Formula & Symmetry & Case & Functional & Result & measured \\
\hline
Cu$_2$AgAsS$_4$ & I-42m, #121 & - & HSE & calculated smallest valence-to-conduction band gap at the same k-point 1.454 eV; harmonic average of the effective mass of holes over crystal directions 0.388 m_e & - \\
indium niobate & Pnc2, #30 & - & r²SCAN & calculated smallest valence-to-conduction band gap at the same k-point 3.863 eV & - \\
rhombohedral lanthanum aluminate & R-3c, #167 & -1.2% axial strain in the [1-100] direction & HSE & calculated smallest valence-to-conduction band gap at the same k-point 5.199 eV & unstrained LaAlO3 (R-3c): band gap 5.6 eV (single crystal, optical measurement) \\
Hg$_3$Cd$_3$Se$_2$Te$_4$ & Cm, #8 & +1.2% axial strain in the [010] direction & HSE & calculated smallest valence-to-conduction band gap at the same k-point 0.649 eV & - \\